WSSe (P-3m1), sheet, 2 layers; PBE0@PBE; electron affinity 3.7 eV
h-MgO(0001) surface (P63/mmc), 8.5 Å film; r2SCAN (remark: doubtful: it includes the strain energy of another functional's geometry); surface energy 1.0 J/m2; vs lab value: MgO (Fm-3m): mean surface energy = 1 J/m² (298 K, in vacuum)
paramelaconite (Cu4O3); r2SCAN; density of states within about 0.4 eV of the Fermi level 0.199 states/eV per atom; spin polarisation near the Fermi level -14.65 %; largest spin moment on one atom 0.583 μB; vs lab value: ordered moment = 0.46 μB (single crystal, for Cu, single-crystal neutron diffraction)
MgCu4Sn (F-43m); PBE+D3(BJ); density of states within about 0.4 eV of the Fermi level 0.168 states/eV per atom
Co2PtPdSi2 (P-4m2), substitutional copper on the cobalt site (site 2 of 2), 12.5% Cu; PBE; density of states within about 0.4 eV of the Fermi level 0.418 states/eV per atom
Sb6SSe4Te4 (Cm); r2SCAN+D3(BJ); lattice constant a 7.150 Å; lattice constant b 12.37 Å; lattice constant c 10.25 Å; density 5.984 g/cm³; mean distance to the nearest neighbour 2.859 Å; β of the conventional cell 103.5 °
MnSiN2 (Pna21), substitutional antimony on the silicon site, 1 in 8; PBE0 (remark: doubtful); calculated widest gap near the Fermi level 1.720 eV; vs lab value: undoped MnSiN2 (Pna21): band gap = 3.5 eV (powder, diffuse reflectance)
anatase-type IrO2(110) surface, 4.1 Å film; SevenNet-l3i5 (machine-learned potential); surface energy 1.2 J/m2
SnGeSi (Pmm2); PBE+SOC; density of states within about 0.4 eV of the Fermi level 0.101 states/eV per atom
Au2O3 (Fdd2), (010) surface, 6.4 Å film; PBEsol; electron affinity 6.5 eV
MoSSe (Cm), nanosheet, 1 layer; rev-vdW-DF2; hole mass (harmonic mean over directions) 0.636 m_e
Na3Li3Sb2 (P3m1); PBE; energy of formation -0.5 eV/atom
HfZrGe2O8 (I-4); MACE-MPA-0 (machine-learned potential); volume 11 Å³/atom
Pb4SeS3 (Pm-3m); PBEsol; density 7.870 g/cm³; mean distance to the nearest neighbour 2.981 Å; lattice constant a 5.961 Å; mean distance from S to its 6 nearest neighbours 2.981 Å; mean distance from Se to its 6 nearest neighbours 2.981 Å
MoIr (R-3m), neutral H interstitial, 32-atom cell, Ir-rich; PBEsol; defect formation energy 0.2 eV
AlSb, (11-20)-oriented slab, about 11 Å thick; LDA; ionization energy 5.2 eV
Si5C3Ge2 (Cm), substitutional gallium on the silicon site (site 5 of 5), 10% Ga; r2SCAN (remark: doubtful); mean distance from the doped site to its nearest neighbour 1.981 Å
RbVF3 (Pm-3m), substitutional tungsten on the vanadium site, 1 in 8; PBEsol; net spin moment of the cell 0.926 μB; largest spin moment on one atom 2.551 μB
Ga3Al5As8 (P3m1), substitutional tin on the gallium site (site 2 of 3), 1 in 9; PBEsol (remark: doubtful: it includes the strain energy of another functional's geometry); substitution energy 1.3 eV
Fe3Co2Ni(100) surface (Cmmm), 5.8 Å film; EAM (force field); surface energy 1.7 J/m2
TaWS2Te2 (Cm), nanosheet, 1 layer; rev-vdW-DF2 (remark: doubtful); work function 5.7 eV
TiMoRe2 (Fm-3m); PBEsol; calculated band gap 0.0 eV
Zr3PtS4Te4 (Pm), neutral platinum antisite on the zirconium site (site 1 of 3), 24-atom cell; rVV10; density of states within about 0.4 eV of the Fermi level 0.255 states/eV per atom
NbV(100) surface (Cmmm), 9.6 Å film; MACE-MPA-0 (machine-learned potential); surface energy 2.3 J/m2